Compound & Symmetry & Case & Theory & Remark & Result & observed \\
\hline
Zr2HfN3 & P-3m1 & +2.4% [11-20] uniaxial strain, lateral dimensions fixed & GGA-PBEsol & - & D(E) averaged from about 0.4 eV below to about 0.4 eV above EF 0.326 states/eV per atom; E_strain 9.391 meV atom⁻¹; uniaxial stress (tension positive) 10.79 GPa & - \\
Al3P2As & P3m1 & - & LDA & - & static dielectric constant κ 11 & - \\
V3B4 & Immm & (001) plane strained biaxially by -0.8% & GGA-PBEsol & - & length of lattice vector a 2.942 Å; unit-cell edge length b 2.991 Å; lattice parameter c 13.19 Å; ρ_calc 5.614 g cm⁻³; avg. NN distance rNN 1.945 Å; shortest B nearest-neighbour distance 1.727 Å & V3B4 (Immm): a = 2.982, b = 3.06, c = 13.225 Å (295 K, diffraction, on the paper's own axes); unstrained V3B4 (Immm): density 5.46 g/cm³ (X-ray) \\
SnBiInTe4 & - & sheet, +1.5% biaxial strain in its plane & LDA & doubtful & valence band maximum below the vacuum level 5.1 eV & - \\
W2Ta & Fmmm & - & GGA-PBE & - & average volume per atom 17 Å³/atom & - \\
HfSnS2Se2 & - & sheet, +3% uniaxial strain in its plane, at right angles to a shortest lattice vector & GGA-PBE & doubtful & longest center-to-vertex distance in the S coordination polyhedron 3.060 Å & - \\
Ti3SiC4 & P-43m & - & GFN1-xTB (tight binding) & - & average volume per atom 12 Å³/atom & - \\
AlGaAsSb & P3m1 & +1% [1-100] uniaxial strain, lateral dimensions fixed & GGA-PBE & - & E_strain 0.734 meV atom⁻¹; uniaxial stress (tension positive) 0.938 GPa & - \\
ReMo2WS8 & Pmm2 & +3% [100] uniaxial strain, lateral dimensions fixed & GFN1-xTB (tight binding) & doubtful: it relaxed to a cell whose proportions differ from the given one's by over 8% & D(E) averaged from about 0.4 eV below to about 0.4 eV above EF 0.208 states/eV per atom; E_strain 6.459 meV atom⁻¹; uniaxial stress (tension positive) 3.974 GPa & - \\
Cd2ZnSe3 & P3m1 & - & Stillinger-Weber (force field) & - & average volume per atom 26 Å³/atom & - \\
α-Ge & - & - & LAK & - & Poisson's ratio from the Hill-averaged bulk and shear moduli 0.173; Vickers hardness (empirical model) 7.951 GPa; longitudinal wave velocity of the polycrystalline aggregate 5.181 km/s; transverse elastic wave velocity in the polycrystal 3.256 km/s; Debye temperature ΘD from the average sound velocity 368.6 K & Poisson's ratio 0.28, microindentation hardness 7.644 GPa, longitudinal speed of sound 5.41 km/s, transverse speed of sound 3.1 km/s (293 K), Debye temperature 370 K (diamond, 0 K) \\
W2C & P-31m & - & MACE-MPA-0 (machine-learned potential) & - & E_f -0.1 eV atom⁻¹ & W2C (P-3m1): formation enthalpy -26.4 kJ/mol (298 K) \\